Calculated properties

According to DFT (r2SCAN), KRb2Cu3P2 in R-3m has a crystal density of 3.811 g cm⁻³, a mean nearest-neighbour distance of 2.711 Å, an a-axis lattice constant of 5.903 Å, a length of lattice vector c of 20.04 Å and an average Rb-site bond length (14 nearest neighbors) of 3.528 Å.

At the DFT (r2SCAN) level, rhombohedral LaAlO3 (sheared by +1.5% between the [1-100] and [11-20] axes) shows a mean nearest-neighbour distance of 2.022 Å, a minimum first-shell coordination distance d_min of O of 1.897 Å and a d_max from O to its first coordination shell of 1.909 Å.

Measurements on Ge (Fd-3m) find an electronic permittivity of 16.2 (300 K) and a refractive index of 4 (rounded). According to DFT (PBEsol), ST12 Ge (remark: doubtful) has an average ε_∞ of 37.24 and a directionally averaged long-wavelength refractive index of 6.103.

At the DFT-LDA level, W3Mo in Cmmm (on the lattice of W3Cr) shows an electronic DOS in a window of about ±0.2 eV centered on the Fermi energy of 0.515 states/eV per atom and an average v_F of 7.718 10⁵ m/s.

According to SevenNet-l3i5 (machine-learned potential), MgLaCuZn in F-43m has a formation energy per atom of -0.26 eV atom⁻¹.

According to vdW-DF2, Hf3Rh3Ni2B in P-62m has a formation energy per atom of -0.72 eV atom⁻¹.

At the DFT (PBEsol) level, CsBaCl3 in P4/mbm (fixed CsSrCl3 cell) shows a mean nearest-neighbour distance of 2.974 Å and an average Ba-site bond length (6 nearest neighbors) of 2.892 Å.

At the rVV10 level, Sc3BiSeTe5 in Cm (-1% biaxial strain in the (100) plane) (remark: without LO-TO splitting) shows a highest optical phonon frequency at Γ of 247 cm^-1.

According to AM05, ZrTiCSe in R3m has a formation energy per atom of -1.19 eV atom⁻¹.

In experiments on unstrained AuSn4 (Aea2), the volume is 24.84 Å³/atom (diffraction). According to hybrid DFT (HSE06), η-AuSn4 in Ccce ((010) plane strained biaxially by -0.8%) has a V/N of 25.2 Å³/atom.

According to DFT (r2SCAN), LiN3 in R-3m (remark: doubtful) has a m_h* (harmonic average over directions) of 2.016 m₀.

At the DFT (r2SCAN) level, MgHfAg4 in Cmmm (at a pressure of 1.5 GPa) (remark: without LO-TO splitting) shows a highest optical phonon frequency at Γ of 237 cm^-1.

According to hybrid DFT (HSE06), Hf2V2CN3 in Pmm2 has a net spin moment of 0.50 μ_B/atom.

According to r2SCAN+SOC, Cs3AuC4N4 in R3c has an average electron effective mass of 2.04 m₀.

At the MACE-MPA-0 (machine-learned potential) level, SrNiLiGa in R3m shows a V/N of 21.5 Å³/atom.

At the DFT (PBEsol) level, zinc-blende InBi shows a bulk elastic modulus of 36 GPa.